First-principles data

## strontium lead niobium oxide Sr<sub>2</sub>PbNbO<sub>6</sub> (#99)
DFT (PBEsol) results
theoretical band gap: 0.00 eV

## GdIr<sub>4</sub>Sn<sub>6</sub> intermetallic (#121)
PBE+U results
formation energy: -0.40 eV/atom

## La2Si3N4O3 (P-421m)
DFT (PBE) results
formation energy: -2.06 eV/atom

## Ge2ZrSiO6 (Pmm2), on the lattice of Ge2ZrTiO6
HSE06 hybrid DFT results
theoretical smallest direct gap: 3.407 eV

## iridium nickel silicide IrNiSi (#216)
r2SCAN meta-GGA results
volume: 13.9 Å³/atom

## cadmium fluoride CdF<sub>2</sub>, two-dimensional crystal, ε = +3.2% along the shortest lattice translation, zero transverse strain
HSEsol results
theoretical smallest direct gap: 5.771 eV

## Sr<sub>2</sub>TiGeO<sub>6</sub> (#225)
r2SCAN meta-GGA results
volume: 11.4 Å³/atom

## double perovskite Ba2CoMoO6, +2% biaxial strain parallel to (001)
DFT (PBEsol) results
magnetic moment: 0.30 μB/atom

## zinc oxide ZnO
PBE+D3(BJ) results
volume: 12.1 Å³/atom
experiment: volume 11.80 Å³/atom (diffraction)

## Li<sub>3</sub>Zn intermetallic (#225)
PET-MAD-S 1.6 (machine-learned potential) results
volume: 16.2 Å³/atom

## α-quartz SiO2 (P3221), +0.5% biaxial strain in the (0001) plane
r2SCAN meta-GGA results
volume: 12.8 Å³/atom
experiment: unstrained SiO2 (P3221): volume 12.57 Å³/atom (diffraction)

## zinc bismuth telluride ZnBi<sub>2</sub>Te<sub>4</sub>, two-dimensional crystal, biaxially strained in plane by +1.2%
PET-OMat-S (machine-learned potential) results
energy relative to the unstrained cell: 2.068 meV/atom
mean in-plane stress, positive in tension: 1.144 N/m

## beta-Sn (#141)
DFT (PBE) results
volume: 28.4 Å³/atom
experiment: volume 27.06 Å³/atom (298 K, diffraction)

## tin sulfide SnS<sub>2</sub> (#227)
DFT (PBE) results
lattice constant a: 10.55 Å
density: 4.136 g/cm³
mean distance to the nearest neighbour: 2.603 Å
shortest distance from S to its first shell of neighbours: 2.603 Å
longest distance from S to its first shell of neighbours: 2.603 Å
experiment: SnS2 (α): density 4.5 g/cm³

## tantalum niobium oxide TaNbO<sub>5</sub> (#10)
DFT (PBE) results
volume: 14.1 Å³/atom

## D03 Fe<sub>3</sub>Ga
DFT (PBEsol) results
magnetic moment: 1.48 μB/atom

## ThRh2Si2 (I4/mmm)
DFT (PBEsol) results
lowest optical phonon at the zone centre (negative if imaginary): 118.3 cm⁻¹

## WMo<sub>2</sub> intermetallic (#164), +3% strain along [0001], no Poisson relaxation
EAM (force field) results
energy relative to the unstrained cell: 19.35 meV/atom
uniaxial stress, positive in tension: 12.67 GPa

## cobalt sulfide Co<sub>3</sub>S<sub>4</sub> (#227), (001)-plane biaxial strain: +1%
DFT (PBE) results
volume: 14.5 Å³/atom
experiment: unstrained Co3S4 (Fd-3m): volume 14.91 Å³/atom (diffraction)

## Sn2SiGe7C10 (C2), +1.5% shear strain between [100] and [001]
GFN1-xTB (tight binding) results
electron effective mass: 0.52 m_e

## lithium tantalum niobium oxide Li<sub>2</sub>TaNbO<sub>6</sub> (#5), (001)-plane biaxial strain: -0.75%
r2SCAN meta-GGA results
energy relative to the unstrained cell: 1.203 meV/atom
mean in-plane stress, positive in tension: -2.171 GPa

## Y2Pd2BiSb (R3m)
DFT (PBEsol) results
theoretical band gap: 0.18 eV

## molybdenum cobalt nickel phosphide Mo<sub>2</sub>CoNiP<sub>2</sub> (#189), at 1.5 gigapascals
DFT (PBE) results
change in volume: -0.600 %

## ordered Hf<sub>0.4</sub>Ti<sub>0.6</sub>C (#166), (0001)-plane biaxial strain: +1%, cell clamped out of plane
DFT (PBE) results
mean distance to the nearest neighbour: 2.242 Å
shortest distance from C to its first shell of neighbours: 2.218 Å
longest distance from C to its first shell of neighbours: 2.297 Å

## Ge<sub>2</sub>Bi<sub>2</sub>Se<sub>2</sub>Te<sub>3</sub> (#8)
DFT (PBE) results
remark: doubtful: it includes the strain energy of another functional's geometry
formation energy: -0.15 eV/atom

## Pb<sub>2</sub>Si<sub>3</sub>CGe<sub>4</sub> (#160)
DFT (PBEsol) results
density of states within about 0.2 eV of the Fermi level: 0.233 states/eV per atom

## zinc blende ZnS (#216), +1% axial strain in the [111] direction
DFT (PBE) results
theoretical band gap: 2.18 eV
experiment: unstrained ZnS (sphalerite, F-43m): band gap 3.6 eV (at Γ)

## ordered WS<sub>1.5</sub>Se<sub>0.5</sub> (#11)
HSE06 hybrid DFT results
theoretical band gap: 1.36 eV

## NbSSe, two-dimensional crystal, uniaxial ΔL/L<sub>0</sub> = -0.75% along the in-plane direction orthogonal to a shortest lattice vector
r2SCAN meta-GGA results
density of states within about 0.2 eV of the Fermi level: 0.912 states/eV per atom
energy relative to the unstrained cell: 0.469 meV/atom
uniaxial stress, positive in tension: -0.668 N/m

## wurtzite BAs, (0001)-plane biaxial strain: +1%
DFT (PBEsol) results
theoretical band gap: 1.00 eV
experiment: unstrained BAs (F-43m): band gap 1.8 eV (approximate value)

## Cd<sub>6</sub>SeS<sub>2</sub>Te<sub>3</sub> (#157)
DFT (PBEsol) results
volume: 29.8 Å³/atom

## cubic perovskite KMgF<sub>3</sub>, (001)-plane biaxial strain: +3%, cell clamped out of plane
DFT (PBEsol) results
remark: without LO-TO splitting
highest zone-center phonon: 463 cm-1
experiment: unstrained KMgF3 (cubic perovskite, Pm-3m): highest zone-centre phonon 498 cm⁻¹ (highest of three infrared-active f1u modes, infrared absorption)